When Sr2Pd (Fm-3m) is calculated with GGA-PBEsol (remark: without LO-TO splitting), the highest phonon wavenumber at q = 0 (without LO–TO splitting) is 130 cm^-1.

We ran GGA-PBEsol on Nb3Ta2Mo2 (R-3m) (remark: without LO-TO splitting) and found that its highest phonon wavenumber at q = 0 (without LO–TO splitting) is 231 cm^-1.

When CaMg2Cd2 (I4/mmm) is calculated with GGA-PBEsol (remark: without LO-TO splitting), the highest phonon wavenumber at q = 0 (without LO–TO splitting) is 250 cm^-1.

When Ga4NP2Sb (P3m1) (uniaxial strain ε = -1% along [1-100]) is calculated with GGA-PBEsol (remark: without LO-TO splitting), the highest phonon wavenumber at q = 0 (without LO–TO splitting) is 589 cm^-1.

We ran GGA-PBEsol on CaAuLiGe2 (I-4m2) (remark: without LO-TO splitting) and found that its highest phonon wavenumber at q = 0 (without LO–TO splitting) is 369 cm^-1.

We ran MACE-MPA-0 (machine-learned potential) on WMnMoAl (F-43m) (remark: without LO-TO splitting) and found that its highest phonon wavenumber at q = 0 (without LO–TO splitting) is 317 cm^-1.

We ran GGA-PBEsol on AlCo3Pt2 (P2/m) (on the lattice of FeCo3Pt2) (remark: without LO-TO splitting) and found that its highest phonon wavenumber at q = 0 (without LO–TO splitting) is 356 cm^-1.

We ran GGA-PBEsol on Si5C3 (R3m) (uniaxial strain ε = +2% along [0001]) (remark: without LO-TO splitting) and found that its highest phonon wavenumber at q = 0 (without LO–TO splitting) is 847 cm^-1.

We ran optB88-vdW on Hf2SnSe6 (P-3m1) ((0001) in-plane biaxial strain of +1.5%) (remark: without LO-TO splitting) and found that its highest phonon wavenumber at q = 0 (without LO–TO splitting) is 245 cm^-1.

We ran PET-OMat-S (machine-learned potential) on Nb2Ti2CN (Pm) (remark: without LO-TO splitting) and found that its highest phonon wavenumber at q = 0 (without LO–TO splitting) is 642 cm^-1.

We ran GGA-PBEsol on Ag3TiF7 (Cm) (remark: without LO-TO splitting) and found that its highest phonon wavenumber at q = 0 (without LO–TO splitting) is 543 cm^-1.

We ran HSE06 hybrid DFT on NbPtZn (P-6m2) (remark: without LO-TO splitting) and found that its highest phonon wavenumber at q = 0 (without LO–TO splitting) is 239 cm^-1.

We ran r2SCAN meta-GGA on HfZrMoCo (P4mm) (remark: without LO-TO splitting) and found that its highest phonon wavenumber at q = 0 (without LO–TO splitting) is 215 cm^-1.

We ran rev-vdW-DF2 on Pd3In (Pm-3m) (remark: without LO-TO splitting) and found that its highest phonon wavenumber at q = 0 (without LO–TO splitting) is 198 cm^-1.

We ran MACE-MPA-0 (machine-learned potential) on PdCoO2 delafossite (uniaxial strain ε = +0.75% along [1-100]) (remark: without LO-TO splitting) and found that its highest phonon wavenumber at q = 0 (without LO–TO splitting) is 522 cm^-1. In the lab, unstrained PdCoO2 (delafossite, R-3m) shows a highest zone-centre phonon of 730 cm⁻¹ (single crystal).

When NbIrCo (P63/mmc) ([11-20] axis strained by +3.6%, remaining dimensions unchanged) is calculated with PET-OMat-S (machine-learned potential) (remark: without LO-TO splitting), the highest phonon wavenumber at q = 0 (without LO–TO splitting) is 214 cm^-1.

When Pb3SnSe3Te (R3m) (-3% biaxial strain in (0001), no Poisson relaxation) is calculated with GFN1-xTB (tight binding) (remark: without LO-TO splitting), the highest phonon wavenumber at q = 0 (without LO–TO splitting) is 208 cm^-1.

We ran MACE-MPA-0 (machine-learned potential) on V2B3 (Cmcm) (-2% biaxial strain in the (001) plane) (remark: without LO-TO splitting) and found that its highest phonon wavenumber at q = 0 (without LO–TO splitting) is 944 cm^-1.

When NaSrSeCl (R3m) is calculated with GGA-PBEsol (remark: without LO-TO splitting), the highest phonon wavenumber at q = 0 (without LO–TO splitting) is 183 cm^-1.

When ordered Zn0.2Cd0.8S0.4Se0.6 (Imm2) is calculated with GGA-PBEsol (remark: without LO-TO splitting), the highest phonon wavenumber at q = 0 (without LO–TO splitting) is 282 cm^-1.

When ordered Hg0.25Mg0.75Se0.75Te0.25 (P3m1) is calculated with GGA-PBEsol (remark: without LO-TO splitting), the highest phonon wavenumber at q = 0 (without LO–TO splitting) is 284 cm^-1.

When MnFe2Pt (R-3m) (on the lattice of MnFe2Ni) is calculated with MACE-MPA-0 (machine-learned potential) (remark: without LO-TO splitting), the highest phonon wavenumber at q = 0 (without LO–TO splitting) is 261 cm^-1.

We ran rVV10 on V3S2 (I4/mmm) (under 6 GPa) (remark: without LO-TO splitting) and found that its highest phonon wavenumber at q = 0 (without LO–TO splitting) is 404 cm^-1.

We ran GGA-PBEsol on WCuNi2 (I-4m2) (remark: without LO-TO splitting) and found that its highest phonon wavenumber at q = 0 (without LO–TO splitting) is 264 cm^-1.

We ran MACE-MPA-0 (machine-learned potential) on CaCo2Si2 (I4/mmm) (uniaxial strain ε = +2% along [110]) (remark: without LO-TO splitting) and found that its highest phonon wavenumber at q = 0 (without LO–TO splitting) is 331 cm^-1.

When BaMnGe (P4/nmm) (under 2 GPa) is calculated with SevenNet-l3i5 (machine-learned potential) (remark: doubtful: it relaxed to a cell whose proportions differ from the given one's by over 8%; without LO-TO splitting), the highest phonon wavenumber at q = 0 (without LO–TO splitting) is 245 cm^-1.

We ran MACE-MPA-0 (machine-learned potential) on Nb10AgAu (C2/m) (remark: without LO-TO splitting) and found that its highest phonon wavenumber at q = 0 (without LO–TO splitting) is 196 cm^-1.

We ran DFT-LDA on YAlO3 (P21/m) (remark: without LO-TO splitting) and found that its highest phonon wavenumber at q = 0 (without LO–TO splitting) is 786 cm^-1.

We ran r2SCAN meta-GGA on Nb7Pt (I4/mmm) (on the lattice of V7Pt) (remark: without LO-TO splitting) and found that its highest phonon wavenumber at q = 0 (without LO–TO splitting) is 352 cm^-1.

We ran MACE-MPA-0 (machine-learned potential) on KSnAs (R3m) (remark: without LO-TO splitting) and found that its highest phonon wavenumber at q = 0 (without LO–TO splitting) is 181 cm^-1.

We ran r2SCAN meta-GGA on ordered BaHf0.5Zr0.5O3 (P4/mmm) (remark: without LO-TO splitting) and found that its highest phonon wavenumber at q = 0 (without LO–TO splitting) is 782 cm^-1.

We ran SevenNet-0 (machine-learned potential) on ordered BeS0.8Te0.2 (I-4m2) (remark: without LO-TO splitting) and found that its highest phonon wavenumber at q = 0 (without LO–TO splitting) is 612 cm^-1.